DFT results

| Compound | Symmetry | Method | Remark | Result | observed |
|---|---|---|---|---|---|
| PrVO4 | I41/amd | r²SCAN | 4f moments left out | net moment 0.00 μB per atom | - |
| Rb2UTcO6 | Fm-3m, #225 | r²SCAN | - | largest atomic moment 1.61 μB; magnetisation 0.00 T; lead of parallel spins over the best other order -40 meV per magnetic atom | - |
| NaYTeSe | P21/m | HSE | - | energy of formation -1.72 eV per atom | - |
| LiCr2As2 | P-4m2, #115 | r²SCAN | - | energy of formation -0.27 eV per atom | - |
| Hg3ScBr6 | C2/m, #12 | r²SCAN+rVV10 | - | net moment 0.00 μB per atom | - |
| CaF2·3H2O | P1, #1 | r²SCAN+D3 | - | density 1.98 g/cm³ | - |
| Ta3Co | I-42m, #121 | GGA-PBE | - | density 15.19 g/cm³; energy above competing phases 74 meV/atom; cohesive energy 7.47 eV/atom; states at Fermi level 0.99 per eV per atom | - |
| Tl2TiO3 | Pnma, #62 | DD-r²SCANH with spin-orbit coupling | - | excess of the least direct gap over the band gap by DD-r2SCANH 0.04 eV | - |
| potassium tetrafluoroaluminate (KAlF4) | P4/mbm, #127 | r²SCAN+rVV10 | - | volume 12.7 Å³ per atom | volume 13.05 Å³/atom (diffraction) |
| YAlHfO5 | C2/c | GGA-PBE | - | volume 13.0 Å³ per atom | - |
| ferberite (FeWO4) | P2/c | r²SCAN+U | - | density 7.46 g/cm³ | density 7.51 g/cm³ (ferberite) |
| AgWF8 | P21/m, #11 | r²SCAN+U | - | computed least direct gap 1.20 eV | - |